First-principles data

PBEsol gives WC-type tungsten mononitride (in the WC lattice) an electronic DOS in a window of about ±0.2 eV centered on the Fermi energy of 0.492 states/eV per atom, a mean magnitude of the group velocity on the Fermi surface of 7.151 10⁵ m/s, a G_VRH of 164.6 GPa, a Young's modulus (Voigt–Reuss–Hill average) of 430.1 GPa, an elastic stiffness c11 of 613.5 GPa and an elastic stiffness c12 of 178.9 GPa. As measured, unstrained WN (phase not stated) has a Young's modulus of 390 GPa (single crystal).
PET-OMAD-S (machine-learned potential) gives orthorhombic Ga2B2N3Sb (Pmm2) (remark: doubtful: it includes the strain energy of another functional's geometry) an E_f of -0.25 eV atom⁻¹.
PW91 gives an ultrathin sheet of TaSnS3Se (biaxial in-plane strain ε = +4%) (remark: doubtful) a work function φ of 5.68 eV.
r2SCAN predicts that rhombohedral Cu5NiF8 (R-3m) has a net magnetic moment μ of 0.21 μB per atom.
PBE gives trigonal CaMn2As2 (P-3m1) a maximum atom-resolved spin moment of 3.626 μB.
PBEsol gives LaTaO4 (P21) a cell volume per atom of 12.5 Å^3/atom. As measured, LaTaO4 (Cmc21) has a volume of 13.61 Å³/atom (diffraction).
PBEsol predicts that In3GaSb4 (P-43m) has a cell volume per atom of 33.1 Å^3/atom.
WC predicts that cubic Cd4Se3S (Pm-3m) ((001) in-plane biaxial strain of +1%) (remark: doubtful) has an electronic DOS in a window of about ±0.2 eV centered on the Fermi energy of 0.156 states/eV per atom.